{"formula": "face-centered cubic metallic rhodium", "xc": "DFT-PBEsol", "density of states within about 0.2 eV of the Fermi level [states/eV per atom]": 1.350, "mean Fermi velocity [10⁵ m/s]": 5.914, "shear modulus (Hill average) [GPa]": 180.9, "Young's modulus (Hill average) [GPa]": 452.6, "elastic constant C11 [GPa]": 486.5, "elastic constant C12 [GPa]": 211.4, "observed": "shear modulus 150 GPa (298 K), Young's modulus 378.93 GPa (polycrystal, 298 K), C11 412.6 GPa (single crystal, 300 K), C12 194 GPa (single crystal)"}
{"formula": "hafnium titanium niobium nitride Hf₂Ti₂NbN₅", "sg": "R3m", "xc": "DFT (LDA)", "density of states within about 0.2 eV of the Fermi level [states/eV per atom]": 0.369}
{"formula": "intermetallic PtCoAl", "sg": "P3m1", "xc": "DFT-PBEsol", "density of states within about 0.2 eV of the Fermi level [states/eV per atom]": 0.943, "mean Fermi velocity [10⁵ m/s]": 2.824, "spin polarisation near the Fermi level [%]": -36.28, "largest spin moment on one atom [μB]": 0.885}
{"formula": "Zr₂InC MAX phase", "xc": "DFT-r2SCAN", "remark": "doubtful: the average over energy may be far from the value at the Fermi level itself, and can even change the other way", "density of states within about 0.2 eV of the Fermi level [states/eV per atom]": 0.264}
{"formula": "thallium monoselenide (TlSe)", "sg": "Fm3̄m", "xc": "DFT-r2SCAN", "density of states within about 0.2 eV of the Fermi level [states/eV per atom]": 0.551, "mean Fermi velocity [10⁵ m/s]": 7.738}
{"formula": "intermetallic PrAu₂Al₂", "sg": "P4/nmm", "xc": "DFT-PBEsol", "remark": "doubtful", "density of states within about 0.2 eV of the Fermi level [states/eV per atom]": 2.079, "spin polarisation near the Fermi level [%]": 73.90}
{"formula": "TaNbCN", "sg": "P3m1", "case": "-1.2% biaxial strain in the (10-10) plane", "xc": "DFT-PBEsol", "density of states within about 0.2 eV of the Fermi level [states/eV per atom]": 0.623, "mean Fermi velocity [10⁵ m/s]": 3.774, "energy relative to the unstrained cell [meV/atom]": 3.001, "mean in-plane stress, positive in tension [GPa]": -2.726}
{"formula": "CsGaOSe", "sg": "Pmm2", "case": "at 1 GPa", "xc": "DFT (LDA)", "density of states within about 0.2 eV of the Fermi level [states/eV per atom]": 0.236, "mean Fermi velocity [10⁵ m/s]": 3.500}
{"formula": "ordered Si₀.₅Ge₀.₅", "sg": "P6₃/mmc", "xc": "DFT-PBEsol", "density of states within about 0.2 eV of the Fermi level [states/eV per atom]": 0.366, "mean Fermi velocity [10⁵ m/s]": 11.02, "shear modulus (Hill average) [GPa]": 28.65, "Young's modulus (Hill average) [GPa]": 77.04, "energy relative to the P-3m1 structure [meV/atom]": 246.0, "Poisson's ratio (Hill average)": 0.344}
{"formula": "rock-salt scandium monocarbide", "sg": "Fm3̄m", "xc": "rSCAN", "density of states within about 0.2 eV of the Fermi level [states/eV per atom]": 0.669, "mean Fermi velocity [10⁵ m/s]": 5.971}
{"formula": "AuCu3-type YTl3", "sg": "Pm-3m", "xc": "SCAN", "remark": "doubtful", "density of states within about 0.2 eV of the Fermi level [states/eV per atom]": 0.472}
{"formula": "VTiCN", "sg": "R3m", "xc": "MS2", "density of states within about 0.2 eV of the Fermi level [states/eV per atom]": 0.412, "mean Fermi velocity [10⁵ m/s]": 4.390}
{"formula": "intermetallic TaW₄Mo₃", "sg": "Cmmm", "xc": "DFT-PBE", "density of states within about 0.2 eV of the Fermi level [states/eV per atom]": 0.461}
{"formula": "copper mercury iodide CuHgI₄", "sg": "P4̄m2", "xc": "DFT (LDA)", "density of states within about 0.2 eV of the Fermi level [states/eV per atom]": 0.734}
{"formula": "lead iron niobium oxide Pb₂FeNbO₆", "sg": "P4/mmm", "case": "constrained to the Ba₂FeNbO₆ lattice", "xc": "DFT-PBEsol", "density of states within about 0.2 eV of the Fermi level [states/eV per atom]": 0.264, "spin polarisation near the Fermi level [%]": -49.07, "largest spin moment on one atom [μB]": 3.480, "observed": "unstrained PbFe0.5Nb0.5O3 (alloy, rhombohedral perovskite, R3): ordered moment 0.8 μB (polycrystal, for Fe, 77 K, neutron diffraction)"}
{"formula": "ordered Ta₀.₅Nb₀.₅P", "sg": "Pmm2", "case": "+2% [010] uniaxial strain, lateral dimensions fixed", "xc": "DFT-PBEsol", "remark": "doubtful", "density of states within about 0.2 eV of the Fermi level [states/eV per atom]": 0.105}
{"formula": "ytterbium tin tungsten oxide YbSnWO₆", "sg": "P4mm", "xc": "DFT (LDA)", "density of states within about 0.2 eV of the Fermi level [states/eV per atom]": 0.693}
{"formula": "intermetallic Ta₃Sn", "sg": "P6₃/mmc", "xc": "DFT-PBE", "density of states within about 0.2 eV of the Fermi level [states/eV per atom]": 1.083}
{"formula": "intermetallic RhCuAl₄", "sg": "Cmmm", "case": "under 5 GPa pressure", "xc": "DFT-PBEsol", "density of states within about 0.2 eV of the Fermi level [states/eV per atom]": 0.391}
{"formula": "molybdenum monocarbide (MoC)", "sg": "P6₃/mmc", "xc": "DFT-PBEsol", "density of states within about 0.2 eV of the Fermi level [states/eV per atom]": 0.374, "mean Fermi velocity [10⁵ m/s]": 4.292}
{"formula": "Li₂Be₂CTe", "sg": "P4mm", "xc": "PW91", "density of states within about 0.2 eV of the Fermi level [states/eV per atom]": 0.174}
{"formula": "simple cubic antimony", "xc": "PBE+D3(BJ)", "remark": "doubtful", "density of states within about 0.2 eV of the Fermi level [states/eV per atom]": 0.476}
{"formula": "intermetallic HfCd", "sg": "P4/nmm", "case": "constrained to the TiCd lattice", "xc": "DFT (LDA)", "density of states within about 0.2 eV of the Fermi level [states/eV per atom]": 0.483, "mean Fermi velocity [10⁵ m/s]": 5.268}
{"formula": "HfCo2", "sg": "Fd-3m", "case": "at 6 GPa", "xc": "DFT (LDA)", "density of states within about 0.2 eV of the Fermi level [states/eV per atom]": 1.216}